Calculated properties

At the PBE level, NbP (I4_1md, tetragonal) shows an elastic constant C44 of 100.0 GPa, a Poisson's ratio (Hill average) of 0.258, a longitudinal speed of sound in a polycrystal of 7.197 km/s, a transverse speed of sound in a polycrystal of 4.109 km/s and an elastic Debye temperature of 539.1 K. Experiment gives NbP (I41md) a C44 of 109 GPa (tetragonal non-centrosymmetric, single crystal, 77 K, ultrasound pulse-echo).

According to Tersoff (force field), SiGe (Pmna, orthorhombic) (+4.5% shear deformation between [100] and [010]) has an energy relative to the unstrained cell of 5.384 meV/atom and a shear stress of 1.792 GPa.

At the PBEsol level, B2 ScAg (Pm-3m, cubic) shows a lattice constant a of 3.383 Å, a density of 6.557 g/cm³ and a mean distance to the nearest neighbour of 2.929 Å. When it is measured, a = 3.412 Å (experimental lattice constant quoted from earlier work).

At the vdW-DF2 level, SiO2 (Pna2_1, orthorhombic) (biaxially strained by +3% in the (001) plane, cell otherwise fixed) shows a hole mass (harmonic mean over directions) of 2.598 m_e, an energy relative to the unstrained cell of 5.694 meV/atom and a mean in-plane stress, positive in tension of 2.072 GPa.

According to PBEsol, BiRuO3 (R3c) (at 5 GPa) has a volume of 11 Å³/atom.

According to r2SCAN, WC-type NbN (P-6m2, hexagonal) (ε_[0001] = +1%, uniaxial) (remark: without LO-TO splitting) has a highest zone-center phonon frequency of 517 cm-1.

According to PBEsol, Fe2GaP (P2_1, monoclinic) ((001)-plane biaxial strain: +4.5%) has a volume of 12 Å³/atom.

At the PET-OMat-S (machine-learned potential) level, ZrTi2Cr2N5 (R3m) shows a formation energy of -1.2 eV/atom.

At the PBEsol level, Ge5SiN8 (Pm, monoclinic) ((100)-plane biaxial strain: -1%) shows a longest distance from N to its first shell of neighbours of 1.868 Å and a strain normal to the (100) plane of 0.843 %.

At the LDA level, SnWO5 (I4mm, tetragonal) shows a density of 4.944 g/cm³ and a mean distance from the Sn site to its 5 nearest neighbours of 1.973 Å.

At the HSE06@PBE level, GaBN2 (P-4m2, tetragonal) shows a calculated smallest direct gap of 4.939 eV.

According to r2SCAN, TaNbCo3Ga (P-6m2, hexagonal) (ε_[0001] = -0.8%, uniaxial) has a density of states within about 0.4 eV of the Fermi level of 1.173 states/eV per atom.

At the PBEsol level, VNbO4 (Cmmm, orthorhombic) shows a longest distance from V to its first shell of neighbours of 1.975 Å.

At the MACE-MPA-0 (machine-learned potential) level, Ta8C3N5 (Pmm2, orthorhombic) (ordering with Pmm2 symmetry, 46% of pairs unlike) shows a volume of 11 Å³/atom.

According to LDA, Ni3Ga2Sn2 (Cm, monoclinic) (ε_[100] = +2%, uniaxial) has a density of states within about 0.2 eV of the Fermi level of 0.445 states/eV per atom, an energy relative to the unstrained cell of 1.924 meV/atom and a uniaxial stress, positive in tension of 2.307 GPa.

According to LDA, SnSSe (P-3m1, trigonal) has a volume of 22 Å³/atom.